DFT-PBEsol gives tantalum iron bismuth antimonide (Ta2Fe2BiSb) (P-4m2) a V/N of 18 Å3/atom.
PET-MAD-S 1.6 (machine-learned potential) gives HfTeH2 (P4/mmm) a V/N of 21 Å3/atom.
DFT-PBEsol predicts that CdZn2Te3 (I-4m2) has a V/N of 30 Å3/atom.
DFT-PBE gives L12 LaPb3 (Pm-3m) a V/N of 31 Å3/atom. Experiment gives LaPb3 (Pm-3m) a volume of 30.16 Å³/atom (diffraction).
PET-MAD-S 1.6+D3(BJ) (machine-learned potential) predicts that W2MoS6 (Cm) has a V/N of 18 Å3/atom.
DFT-PBE predicts that titanium iridium oxide (TiIrO4) (Cmmm) has a V/N of 11 Å3/atom.
DFT-r2SCAN gives indium gallium phosphide (InGa2P3) (Cm) a V/N of 22 Å3/atom.
DFT-r2SCAN gives MgZnO2 (Pm) a V/N of 12 Å3/atom.
PBE+D3(BJ) predicts that molybdenum rhenium sulfide (Mo4ReS10) (Cm) has a V/N of 17 Å3/atom.
MACE-MPA-0 (machine-learned potential) predicts that ordered Hf0.5Ti0.5Se2 (Pc) has a V/N of 22 Å3/atom.
r2SCAN+D3(BJ) predicts that ordered HfSnS1.5Te1.5Se (Pm) has a V/N of 27 Å3/atom.
SevenNet-0 (machine-learned potential) predicts that ordered Ga0.5Al0.5Sb (P-4m2) has a V/N of 30 Å3/atom.
MACE-MPA-0+D3(BJ) (machine-learned potential) gives ordered Cd0.5Zn0.5Te0.25Se0.75 (R3m) a V/N of 27 Å3/atom.
DFT-PBEsol predicts that InGaSb2 (P3m1) has a V/N of 32 Å3/atom.
PBE+D3(BJ) gives Se5S (C2) a V/N of 24 Å3/atom.
r2SCAN+D3(BJ) gives trigonal Se (P3221) (remark: doubtful: it relaxed to a cell whose proportions differ from the given one's by over 8%) a V/N of 27 Å3/atom. In the lab, it shows a volume of 26.10 Å³/atom (diffraction).